Computed values

compound	symmetry	experiment	functional	atomic volume [Å^3/atom]
Sr2PtI2	P-3m1	-	r²SCAN+rVV10	37
Cs2Mn3S4	Ibam	volume = 26.86 Å³/atom (diffraction)	HSE06	28